First-principles data

In the lab, ZrO2 (monoclinic, P21/c) shows a formation enthalpy of -259 kcal/mol (298 K). According to rev-vdW-DF2, ZrO2 in Pca21 (remark: doubtful: it includes the strain energy of another functional's geometry) has a ΔH$_{f}$ of -3.67 eV per atom.

When MgO (Fm-3m) is measured, the formation enthalpy is -601.6 kJ/mol (298 K, microcrystal). At the rSCAN level, h-MgO in P63/mmc (remark: doubtful: it includes the strain energy of another functional's geometry) shows a ΔH$_{f}$ of -2.99 eV per atom.

According to PET-OMat-S (machine-learned potential), N$_{5}$Ti$_{4}$Zr in I4/m, #87 has a ΔH$_{f}$ of -1.75 eV per atom.

According to PET-OMat-S (machine-learned potential), B$_{6}$CsH$_{6}$K in F$\bar{4}$3m, #216 has a ΔH$_{f}$ of -0.32 eV per atom.

According to PBE, AlGa$_{4}$P$_{5}$ in I$\bar{4}$, #82 has a ΔH$_{f}$ of -0.46 eV per atom.

According to MACE-MPA-0 (machine-learned potential), Hf$_{3}$O$_{2}$Zr$_{3}$ in P321, #150 has a ΔH$_{f}$ of -1.44 eV per atom.

At the PET-OMat-S (machine-learned potential) level, CdSSeZn in R3m, #160 shows a ΔH$_{f}$ of -0.65 eV per atom.

According to MACE-MPA-0 (machine-learned potential), Co$_{2}$NiRuSi$_{8}$ in Pmm2, #25 has a ΔH$_{f}$ of -0.42 eV per atom.

According to PBE, Zn2SSe in Cm has a ΔH$_{f}$ of -0.74 eV per atom.

According to MACE-MPA-0 (machine-learned potential), Fe3Co2Al in P4/mmm has a ΔH$_{f}$ of -0.10 eV per atom.

At the PET-OMAD-S (machine-learned potential) level, HfZrSn2Se8 in C2/m shows a ΔH$_{f}$ of -0.79 eV per atom.

At the LDA level, LiN$_{6}$NaSi$_{4}$ in Cm, #8 (remark: doubtful: it includes the strain energy of another functional's geometry) shows a ΔH$_{f}$ of -1.46 eV per atom.

At the LDA level, S$_{3}$SeTi$_{2}$ in Cm, #8 shows a ΔH$_{f}$ of -1.31 eV per atom.

According to PET-OMat-S (machine-learned potential), a 2D sheet of HfS$_{4}$Zr in P2/m, #10 (1-layer) (remark: doubtful: it includes the strain energy of another functional's geometry) has a ΔH$_{f}$ of -1.57 eV per atom.

Experiment gives GeRh (Pnma) a formation enthalpy of -110 kJ/mol (by direct synthesis calorimetry). At the PW91 level, MnP-type GeRh (remark: doubtful: it includes the strain energy of another functional's geometry) shows a ΔH$_{f}$ of -0.48 eV per atom.

At the PBEsol level, Al$_{10}$Cu$_{4}$Ru in R$\bar{3}$m, #166 shows a ΔH$_{f}$ of -0.20 eV per atom.

At the SevenNet-0+D3(BJ) (machine-learned potential) level, O$_{12}$Si$_{3}$SnTi$_{2}$ in P1, #1 shows a ΔH$_{f}$ of -2.65 eV per atom.

Measurements on CuTlSe2 (I-42d) find a formation enthalpy of -97.91 kJ/mol, or -0.2537 eV/atom (298 K, EMF). At the PBE+D3(BJ) level, CuTlSe2 in I-42d (remark: doubtful: it includes the strain energy of another functional's geometry) shows a ΔH$_{f}$ of -0.17 eV per atom.

According to MACE-MPA-0+D3(BJ) (machine-learned potential), HgS$_{3}$Se$_{3}$Zn$_{5}$ in P3m1, #156 has a ΔH$_{f}$ of -0.65 eV per atom.

According to PBEsol, CdH$_{2}$SnSr in P3m1, #156 has a ΔH$_{f}$ of -0.34 eV per atom.

At the LDA level, As$_{2}$Ni$_{4}$Zr in P4$_{2}$/mnm, #136 (remark: doubtful: it includes the strain energy of another functional's geometry) shows a ΔH$_{f}$ of -0.61 eV per atom.

At the PBE level, As$_{2}$Ga$_{4}$PSb in P$\bar{4}$2m, #111 shows a ΔH$_{f}$ of -0.28 eV per atom.

According to PET-OMat-S (machine-learned potential), HfIrSi$_{2}$ in Pmn2$_{1}$, #31 has a ΔH$_{f}$ of -0.66 eV per atom.

According to PET-MAD-S 1.6 (machine-learned potential), NbMoS4 in Pmn21 has a ΔH$_{f}$ of -0.88 eV per atom.